Calculated properties

PBEsol predicts that Al2AsSb in P-4m2 has a Hill shear modulus of 33.18 GPa, a VRH Young's modulus of 84.39 GPa, an elastic constant C11 of 112.5 GPa, an elastic constant C12 of 26.23 GPa and an elastic constant C13 of 46.40 GPa.
PBEsol predicts that Sn in Pm-3m has a density of states within about 0.4 eV of the Fermi energy of 0.551 states/eV per atom and a Γ-point frequency of the computational cell's topmost phonon branch of 118.9 cm-1.
PBE gives YSc2AlN4 in P4/mmm a theoretical density of 4.592 g/cm3, an average distance from each atom to its closest neighbor of 2.102 Å, a cell parameter a of 3.263 Å, a lattice parameter c of 8.893 Å and an average Al-site bond length (6 nearest neighbors) of 2.207 Å.
PBE gives CsCdIBr2 in P4/mmm a computed band-gap energy of 0.24 eV.
HSE06 predicts that an ultrathin sheet of Mo2S3Se (remark: doubtful) has a VBM depth below vacuum of 6.40 eV.
SevenNet-l3i5 (machine-learned potential) gives Cd6Sb3As in R-3m a volume of 31.2 Å^3/atom.
PBEsol predicts that monoclinic K2TeCl6 has a computed band-gap energy of 2.77 eV.
PBEsol predicts that HfZrSiGe in Pm has an enthalpy of formation of -0.87 eV atom⁻¹.
EAM (force field) gives CsCl-type FeCo a volume of 11.4 Å^3/atom. Experimentally, it has a volume of 11.66 Å³/atom (diffraction).
CHGNet 0.3.0 (machine-learned potential) gives NbCd in Pmma (+1% biaxial strain in the (001) plane) an E_strained − E_unstrained of 1.937 meV per atom and a mean in-plane stress σ∥ (positive = tensile) of 1.585 GPa.
PBE predicts that LuFeCrO4 in R3m (+3.6% uniaxial strain along [0001]) has a cell parameter a of 3.405 Å, a lattice parameter c of 26.08 Å, a theoretical density of 6.598 g/cm3, an average distance from each atom to its closest neighbor of 2.030 Å, a minimum distance from O to its nearest neighbors of 1.969 Å and a longest O bond length in the first coordination shell of 2.079 Å.
EAM (force field) gives Fe5Co2PdNi2 in P4/mmm (uniaxial strain ε = +0.75% along [001]) (remark: doubtful: it relaxed to a cell whose proportions differ from the given one's by over 8%) an E_strained − E_unstrained of 0.075 meV per atom and a longitudinal stress in uniaxial tension (+) or compression (−) of 0.262 GPa.
PBE predicts that stishovite (SiO2) in P42/mnm has a bulk modulus B of 270 GPa. In experiments on SiO2 (P42/mnm), the bulk modulus is 300 GPa (stishovite, isothermal).
WC gives Pd in Fm-3m a bulk modulus B of 202 GPa. Measurements on it find a bulk modulus of 195 GPa (fcc, 0 K).
PBE gives rutile GeO2 in P42/mnm a volume of 9.8 Å^3/atom. Experiment gives it a volume of 9.26 Å³/atom (diffraction).
r2SCAN predicts that BaSnTi2O6 in Amm2 (remark: doubtful) has a hole eff. mass (directional harmonic avg.) of 2.203 m_e.
PBEsol predicts that CsCl-type RuAl (under biaxial strain of +1% in the (111) plane, other dimensions fixed) has an average distance from each atom to its closest neighbor of 2.578 Å, a minimum distance from Ru to its nearest neighbors of 2.578 Å and a longest Ru bond length in the first coordination shell of 2.601 Å.
PBEsol gives Sn2SiC in Cm (on the lattice of Ge2SiC) a computed band-gap energy of 0.00 eV.
r2SCAN predicts that TiSi2O6 in C2 (-1% uniaxial strain along [010]) has a hole eff. mass (directional harmonic avg.) of 2.773 m_e, an E_strained − E_unstrained of 0.451 meV per atom and a longitudinal stress in uniaxial tension (+) or compression (−) of -0.540 GPa.
AM05 predicts that spinel CdIn2O4 in Fd-3m (+2.4% biaxial strain in the (001) plane, other dimensions held) has an electron effective mass of 0.12 m_e.
PBE predicts that Ta2NbN3 in P-6 has an enthalpy of formation of -1.18 eV atom⁻¹.
LDA gives CsLuSeTe in Pmm2 a volume of 43.0 Å^3/atom.
LDA (VWN) gives Sr2OCl2 in Cmmm an electron effective mass of 0.52 m_e.
LDA predicts that HS in P41212 has a computed Eg (direct) of 3.247 eV.
PBEsol gives rutile NiF2 in P42/mnm (remark: doubtful) a lowest optical-branch frequency at the BZ center (negative for an imaginary mode) of 99.31 cm-1.
vdW-DF gives HfSSe in P3m1 (+1.5% isotropic strain within the (0001) plane) an E_strained − E_unstrained of 4.822 meV per atom and a mean in-plane stress σ∥ (positive = tensile) of 2.008 GPa.
LDA predicts that wurtzite GaN in P63mc has a bulk modulus B of 203 GPa. Measurements on it find a bulk modulus of 188 GPa (hexagonal).
PBE+U gives Y2NiSi4O12 in C2/m a maximum local spin moment of 1.820 Bohr magnetons.
PET-OMAD-S (machine-learned potential) gives Cu3GaN in Pm-3m (under 7.5 GPa) a volume of 11.4 Å^3/atom.
r2SCAN predicts that Nb3WO8 in Cmmm (under 3 GPa) has a density of states within about 0.4 eV of the Fermi energy of 0.407 states/eV per atom.
WC gives GaH2F in P4/mmm a density of states within about 0.2 eV of the Fermi energy of 0.064 states/eV per atom.
PBEsol gives LaBiAl2O6 in R32 (+1% isotropic strain within the (0001) plane) an E_strained − E_unstrained of 2.847 meV per atom and a mean in-plane stress σ∥ (positive = tensile) of 4.205 GPa.